Computed values

Crystal & Symmetry & Case & Method & Remark & Result & observed \\
\hline
TiVO$_{4}$ & P-42$_{1}$m & under uniaxial strain of -2% in the [001] direction & DFT (PBEsol) & - & magnetic moment 0.17 μ_B/atom & - \\
gallium antimonide (GaSb) & - & - & DFT (PBE) & without LO-TO splitting & top zone-centre optical mode 209 1/cm & highest zone-centre phonon = 225.6 cm⁻¹ (zinc blende, Raman scattering) \\
MgZn7O8 & Pm & -1.6% uniaxial strain along [010] & DFT (PBE) & - & atomic volume 12.2 Å³/atom & - \\
Ni2NF & P-4m2 & - & r2SCAN meta-GGA & - & calculated energy gap 0.00 eV & - \\
SnSSe & Cm & - & PBE+D3(BJ) & - & d$_{min}$(S–first shell) 2.597 Å; maximum distance from S to its first-shell neighbors 2.617 Å & - \\
stishovite (silica) & P4$_{2}$/mnm & under an applied pressure of 4 GPa & PBE+D3(BJ) & - & enthalpy difference with respect to the P63/mmc structure -178.3 meV/atom & - \\
Ba2LaNbO6 & C2/m & -3.6% biaxial strain in the (001) plane & r2SCAN meta-GGA & doubtful & effective mass of electrons 0.83 m_0 & - \\
TiCrN$_{2}$ & P-3m1 & - & DFT (PBEsol) & - & mean density of states in a window of roughly ±0.4 eV centred on E$_{F}$ 0.613 states/eV per atom; degree of spin polarisation around E$_{F}$ 33.04 %; largest local magnetic moment (spin contribution) 2.282 Bohr magnetons & - \\
Co2Ni2SiGe & P-6m2 & - & PET-OMat-S (machine-learned potential) & - & Voigt–Reuss–Hill shear modulus 39.89 GPa; modulus of elasticity (Hill average) 112.2 GPa; elastic stiffness coefficient c$_{11}$ 288.5 GPa; elastic stiffness coefficient c$_{12}$ 235.8 GPa; elastic stiffness coefficient c$_{13}$ 111.3 GPa; elastic stiffness coefficient c$_{33}$ 324.2 GPa & - \\
Ca$_{2}$TiVO$_{6}$ & P4/mmm & - & DFT (PBE) & doubtful & magnetic moment 0.06 μ_B/atom & - \\
LiOs$_{2}$CuO$_{6}$ & R32 & - & AM05 & - & mean density of states in a window of roughly ±0.2 eV centred on E$_{F}$ 0.616 states/eV per atom & - \\
HfZr$_{2}$O$_{6}$ & C2 & - & DFT (PBEsol) & without LO-TO splitting & top zone-centre optical mode 939 1/cm & - \\
PbZnS$_{2}$ & R-3m & - & DFT (PBEsol) & without LO-TO splitting & top zone-centre optical mode 269 1/cm & - \\
RbCrTa2O7 & Pmc21 & - & r2SCAN meta-GGA & - & largest local magnetic moment (spin contribution) 2.940 Bohr magnetons & - \\
ordered Sn$_{0.25}$Si$_{1.25}$Ge$_{0.5}$C & Cm & - & DFT (PBEsol) & - & mean density of states in a window of roughly ±0.4 eV centred on E$_{F}$ 0.137 states/eV per atom & - \\
B1 aluminum nitride & - & - & PET-OMat-S+D3(BJ) (machine-learned potential) & - & E − E$_{WZ}$ 106.1 meV/atom & - \\
Gd$_{4}$Pd$_{4}$Ga$_{2}$Si & C2/c & - & PBE+U & - & atomic volume 20.7 Å³/atom & - \\
HfSi$_{5}$N$_{8}$ & R-3m & - & MACE-MPA-0+D3(BJ) (machine-learned potential) & - & lowest optical phonon frequency at Γ (imaginary shown as negative) 120.9 1/cm & - \\
WSiC$_{2}$ & Pm & under uniaxial strain of +0.5% in the [010] direction & r2SCAN meta-GGA & - & atomic volume 11.6 Å³/atom & - \\
CoMn & P-6m2 & - & MACE-MPA-0 (machine-learned potential) & - & atomic volume 10.5 Å³/atom & - \\
B19 TiPd & - & - & r2SCAN meta-GGA & - & mean density of states in a window of roughly ±0.2 eV centred on E$_{F}$ 1.035 states/eV per atom; mean magnitude of the group velocity on the Fermi surface 3.174 10⁵ m/s & - \\
Pb$_{2}$CGe & P-4m2 & - & MACE-MPA-0 (machine-learned potential) & without LO-TO splitting & top zone-centre optical mode 362 1/cm & - \\
Ga$_{3}$AlN$_{3}$P & P3m1 & strained +6.75% in shear between [0001] and [1-100] & PET-MAD-S 1.6 (machine-learned potential) & - & energy difference ΔE with respect to the unstrained lattice 11.74 meV/atom; τ 4.015 GPa & - \\
A15 Nb$_{3}$Ga & - & - & DFT (PBE) & - & atomic volume 17.4 Å³/atom & volume = 17.21 Å³/atom (diffraction) \\